First-principles data

With PET-OMat-S (machine-learned potential), we obtain for BiInPd [#186] a formation energy per atom of -0.2 eV/atom.
Calculations on Ba₂ScSr [#99] with HSE06 (remark: doubtful: it includes the strain energy of another functional's geometry) yield a formation energy per atom of 0.2 eV/atom.
Calculations on cubic perovskite CsF₃Hg (-2.4% (111) biaxial strain) with PBEsol yield a strain-induced change in total energy of 4.599 meV per atom and an avg. in-plane stress (+ = tension) of -1.413 GPa.
Calculations on CsNaSe [P4/nmm] with PET-OMAD-S+D3(BJ) (machine-learned potential) yield a volume per atom of 30 Å3/atom. In experiments on it, the volume is 33.56 Å³/atom (diffraction).
With r2SCAN+D3(BJ), we obtain for CuC2N3 [Cmcm] a volume per atom of 13 Å3/atom.
Calculations on HfSn2S5Se [P3m1] (on the lattice of HfTi2S5Se) with r2SCAN+D3(BJ) yield a calculated E_g^dir of 1.163 eV.
With PBEsol, we obtain for powellite (calcium molybdate) (+3% biaxial (110) strain at constant perpendicular cell length) a minimum optical phonon frequency ω_min at the Γ point (imaginary modes negative) of 101.7 cm⁻¹, a one-third of the trace of the high-frequency dielectric tensor of 3.892 and a n_avg (long-wavelength limit, mean over directions) of 1.973. Experiment gives unstrained CaMoO4 (powellite, I41/a) a refractive index of 1.97 (at 589 nm, single listed index).
With r2SCAN, we obtain for Al₃AsIn₂P₄ [#160] a crystallographic density D_x of 3.676 g/cm^3, an average nearest-neighbour interatomic distance of 2.434 angstrom, an a-axis lattice constant of 4.014 angstrom, a unit cell dimension c of 49.47 angstrom and a mean Al-site bond distance (CN = 4) of 2.421 angstrom.